Simulation summary

Within r2SCAN+rVV10, harmonic, Al2GeN4Zn (space group I-4, no. 82) (element: Ge) is found to have a lowest Γ-point optical phonon frequency (r2SCAN, negative if imaginary) of 203 cm^-1, a max. phonon frequency at q = 0 (r2SCAN, without NAC) of 743 cm^-1, a r2SCAN minimum phonon frequency ω_min over cell-doubling modes (< 0 if imaginary) of 146 cm^-1, a r2SCAN most negative phonon frequency (0 if no imaginary modes) of 0 cm^-1, a maximum phonon frequency (r2SCAN) of 864 cm^-1 and a r²SCAN mean phonon frequency of 477 cm^-1.
CsTaB2O6 (space group Pmn21) was studied in r2SCAN, harmonic, where its lowest Γ-point optical phonon frequency (r2SCAN, negative if imaginary) equals 14 cm^-1, its max. phonon frequency at q = 0 (r2SCAN, without NAC) equals 1532 cm^-1, its r2SCAN minimum phonon frequency ω_min over cell-doubling modes (< 0 if imaginary) equals -13 cm^-1 and its maximum phonon frequency (r2SCAN) equals 1533 cm^-1.
Within r2SCAN+D4, harmonic, Br2Li4Se (space group R3m, no. 160) is found to have a lowest Γ-point optical phonon frequency (r2SCAN, negative if imaginary) of 23 cm^-1, a max. phonon frequency at q = 0 (r2SCAN, without NAC) of 393 cm^-1, a r2SCAN minimum phonon frequency ω_min over cell-doubling modes (< 0 if imaginary) of 12 cm^-1, a r2SCAN most negative phonon frequency (0 if no imaginary modes) of 0 cm^-1, a maximum phonon frequency (r2SCAN) of 458 cm^-1 and a r²SCAN mean phonon frequency of 213 cm^-1.
Within r2SCAN, harmonic, LaPbSn2 (space group P4/mmm, no. 123) is found to have a lowest Γ-point optical phonon frequency (r2SCAN, negative if imaginary) of 45 cm^-1, a max. phonon frequency at q = 0 (r2SCAN, without NAC) of 134 cm^-1, a r2SCAN minimum phonon frequency ω_min over cell-doubling modes (< 0 if imaginary) of -31 cm^-1, a r2SCAN most negative phonon frequency (0 if no imaginary modes) of -31 cm^-1 and a maximum phonon frequency (r2SCAN) of 134 cm^-1.
Within r2SCAN+rVV10, harmonic, Sr2LaN2 (space group P-3m1) is found to have a lowest Γ-point optical phonon frequency (r2SCAN, negative if imaginary) of -13 cm^-1, a max. phonon frequency at q = 0 (r2SCAN, without NAC) of 468 cm^-1, a r2SCAN minimum phonon frequency ω_min over cell-doubling modes (< 0 if imaginary) of -12 cm^-1, a r2SCAN most negative phonon frequency (0 if no imaginary modes) of -13 cm^-1 and a maximum phonon frequency (r2SCAN) of 468 cm^-1.
Within r2SCAN+rVV10, harmonic, Nd2SbTe3 (space group P-4m2, no. 115) is found to have a lowest Γ-point optical phonon frequency (r2SCAN, negative if imaginary) of 60 cm^-1, a max. phonon frequency at q = 0 (r2SCAN, without NAC) of 153 cm^-1, a r2SCAN minimum phonon frequency ω_min over cell-doubling modes (< 0 if imaginary) of 34 cm^-1, a r2SCAN most negative phonon frequency (0 if no imaginary modes) of 0 cm^-1, a maximum phonon frequency (r2SCAN) of 153 cm^-1 and a r²SCAN mean phonon frequency of 103 cm^-1.
Within r2SCAN, harmonic, BeCoNiSi (space group F-43m, no. 216) is found to have a lowest Γ-point optical phonon frequency (r2SCAN, negative if imaginary) of 260 cm^-1, a max. phonon frequency at q = 0 (r2SCAN, without NAC) of 426 cm^-1, a r2SCAN minimum phonon frequency ω_min over cell-doubling modes (< 0 if imaginary) of 164 cm^-1, a r2SCAN most negative phonon frequency (0 if no imaginary modes) of 0 cm^-1, a maximum phonon frequency (r2SCAN) of 478 cm^-1 and a r²SCAN mean phonon frequency of 306 cm^-1.
Within r2SCAN, harmonic, GeMgZr (space group Pnma, no. 62) (element: Ge) is found to have a lowest Γ-point optical phonon frequency (r2SCAN, negative if imaginary) of 107 cm^-1, a max. phonon frequency at q = 0 (r2SCAN, without NAC) of 322 cm^-1, a r2SCAN minimum phonon frequency ω_min over cell-doubling modes (< 0 if imaginary) of 65 cm^-1, a r2SCAN most negative phonon frequency (0 if no imaginary modes) of 0 cm^-1, a maximum phonon frequency (r2SCAN) of 323 cm^-1 and a r²SCAN mean phonon frequency of 193 cm^-1.
Within r2SCAN, harmonic, C4NbScZr2 (space group I4/mmm, no. 139) is found to have a lowest Γ-point optical phonon frequency (r2SCAN, negative if imaginary) of 123 cm^-1, a max. phonon frequency at q = 0 (r2SCAN, without NAC) of 637 cm^-1, a r2SCAN minimum phonon frequency ω_min over cell-doubling modes (< 0 if imaginary) of 67 cm^-1, a r2SCAN most negative phonon frequency (0 if no imaginary modes) of 0 cm^-1, a maximum phonon frequency (r2SCAN) of 714 cm^-1 and a r²SCAN mean phonon frequency of 382 cm^-1.
BaOs2Sb2 (space group I4/mmm, no. 139) (element: Sb) was studied in r2SCAN+rVV10, harmonic, where its lowest Γ-point optical phonon frequency (r2SCAN, negative if imaginary) equals 75 cm^-1, its max. phonon frequency at q = 0 (r2SCAN, without NAC) equals 220 cm^-1, its r2SCAN minimum phonon frequency ω_min over cell-doubling modes (< 0 if imaginary) equals 39 cm^-1, its r2SCAN most negative phonon frequency (0 if no imaginary modes) equals 0 cm^-1, its maximum phonon frequency (r2SCAN) equals 223 cm^-1 and its r²SCAN mean phonon frequency equals 130 cm^-1.
Within r2SCAN, harmonic, AuCuLiPd (space group P4/nmm, no. 129) (at: M) is found to have a lowest Γ-point optical phonon frequency (r2SCAN, negative if imaginary) of 75 cm^-1, a max. phonon frequency at q = 0 (r2SCAN, without NAC) of 406 cm^-1, a r2SCAN minimum phonon frequency ω_min over cell-doubling modes (< 0 if imaginary) of -23 cm^-1, a r2SCAN most negative phonon frequency (0 if no imaginary modes) of -23 cm^-1, a maximum phonon frequency (r2SCAN) of 414 cm^-1 and a DFT-r2SCAN lowest phonon wavenumber at q = M (negative for an imaginary mode) of -23 cm^-1.
Within r2SCAN+D4, harmonic, CdI2-type titanium ditelluride is found to have a lowest Γ-point optical phonon frequency (r2SCAN, negative if imaginary) of 102 cm^-1, a max. phonon frequency at q = 0 (r2SCAN, without NAC) of 266 cm^-1, a r2SCAN minimum phonon frequency ω_min over cell-doubling modes (< 0 if imaginary) of 24 cm^-1, a largest imaginary phonon frequency from dispersion-corrected r2SCAN (given as negative, 0 if none) of 0 cm^-1, a maximum phonon frequency (r2SCAN) of 279 cm^-1 and a r²SCAN mean phonon frequency of 131 cm^-1.
La2Ni2Sn (space group Immm, no. 71) was studied in r2SCAN, harmonic, where its lowest Γ-point optical phonon frequency (r2SCAN, negative if imaginary) equals 87 cm^-1, its max. phonon frequency at q = 0 (r2SCAN, without NAC) equals 153 cm^-1, its r2SCAN minimum phonon frequency ω_min over cell-doubling modes (< 0 if imaginary) equals 17 cm^-1, its r2SCAN most negative phonon frequency (0 if no imaginary modes) equals 0 cm^-1, its maximum phonon frequency (r2SCAN) equals 164 cm^-1 and its r²SCAN mean phonon frequency equals 100 cm^-1.
Within r2SCAN+rVV10, harmonic, Chevrel-phase Mo3Te4 (element: Te) is found to have a lowest Γ-point optical phonon frequency (r2SCAN, negative if imaginary) of 61 cm^-1, a max. phonon frequency at q = 0 (r2SCAN, without NAC) of 264 cm^-1, a r2SCAN minimum phonon frequency ω_min over cell-doubling modes (< 0 if imaginary) of 18 cm^-1, a r2SCAN most negative phonon frequency (0 if no imaginary modes) of 0 cm^-1, a maximum phonon frequency (r2SCAN) of 267 cm^-1 and a r²SCAN mean phonon frequency of 149 cm^-1.
Within r2SCAN, harmonic, Ba2MgO6U (space group Fm-3m, no. 225) is found to have a lowest Γ-point optical phonon frequency (r2SCAN, negative if imaginary) of -6 cm^-1, a max. phonon frequency at q = 0 (r2SCAN, without NAC) of 751 cm^-1, a r2SCAN minimum phonon frequency ω_min over cell-doubling modes (< 0 if imaginary) of 67 cm^-1, a maximum phonon frequency (r2SCAN) of 751 cm^-1 and an octahedral rotation mode frequency (r2SCAN, negative means imaginary) of -6 cm^-1. Experiment gives it a highest zone-centre phonon of 753 cm⁻¹ (powder, Raman).
B2GdNdO6 (space group P2_1/m, no. 11) was studied in harmonic phonons (r2SCAN, with PBEsol's Born charges), where its lowest Γ-point optical phonon frequency (r2SCAN, negative if imaginary) equals 44 cm^-1, its max. phonon frequency at q = 0 (r2SCAN, without NAC) equals 1409 cm^-1, its r2SCAN minimum phonon frequency ω_min over cell-doubling modes (< 0 if imaginary) equals 49 cm^-1, its r2SCAN most negative phonon frequency (0 if no imaginary modes) equals 0 cm^-1, its maximum phonon frequency (r2SCAN) equals 1417 cm^-1 and its r²SCAN mean phonon frequency equals 497 cm^-1.